crystal & symmetry & system & observed & method & remark & result \\
\hline
TlCuMnS2 & I-4m2 & - & - & DFT (r2SCAN) & - & spin polarisation of a current along its best direction 0.0 %; largest altermagnetic splitting 0.00 eV; mean altermagnetic splitting 0.000 eV \\
AuIn & Cmcm, orthorhombic & - & - & DFT (r2SCAN) & - & bulk modulus 82 GPa \\
Cl6Rb2ScTl & Fm-3m, cubic & spin polarization neglected & - & r²SCAN+rVV10 & - & density 3.25 g/cm³; cohesive energy 3.77 eV/atom \\
alpha-O4Sr2V & I4/mmm, tetragonal & - & - & DFT (r2SCAN) & the magnetic order is undecided & largest atomic moment 0.79 μB; magnetisation 0.13 T; size of the spin polarisation at Fermi level 99 %; lead of parallel spins over the best other order 0.0 meV per magnetic atom \\
CaMnPb & P4/nmm, tetragonal & - & - & DFT (r2SCAN) & - & net moment 0.00 μB per atom \\
Br3CrK & P21/c, monoclinic & - & - & DFT (r2SCAN) & - & energy of formation -1.42 eV per atom \\
AuKS2 & P4/mbm, tetragonal & - & - & HSEsol & - & calculated least direct gap 2.44 eV; density 5.14 g/cm³; energy above competing phases -8 meV/atom \\
vacancy-ordered double perovskite K2TiCl6 & Fm-3m & - & density = 2.4 g/cm³ (298 K) & r²SCAN+rVV10 & - & density 2.49 g/cm³; energy above competing phases -80 meV/atom; cohesive energy 3.76 eV/atom \\
Al2InKSe4 & I422, tetragonal & - & - & r²SCAN+rVV10 & - & net moment 0.00 μB per atom \\
Li7Bi2S2Br9 & I4/mmm & - & - & r²SCAN+D4 & - & volume 24.0 Å³ per atom \\
cubic rubidium nickel fluoride & Pm-3m, cubic & - & RbNiF3 (6H, P63/mmc): saturation moment per atom = 0.152 μB & DFT (r2SCAN) & - & net moment 0.00 μB per atom \\
Ag2BaSe4Ti & Ama2, orthorhombic & - & - & hybrid DFT (HSE06) & - & calculated least direct gap 2.15 eV \\
Mn2RhIr & I4/mmm & - & - & DFT-PBE & - & net moment 0.00 μB per atom \\
hexagonal cuprous ferrite & - & - & volume = 11.42 Å³/atom (diffraction) & r²SCAN+U & - & volume 11.4 Å³ per atom \\
LiMoO7P2 & P1, triclinic & - & - & r²SCAN+U & - & energy of formation -2.40 eV per atom \\
RaHgSe2 & Amm2 & - & - & hybrid DFT (HSE06) & - & calculated least direct gap 2.04 eV \\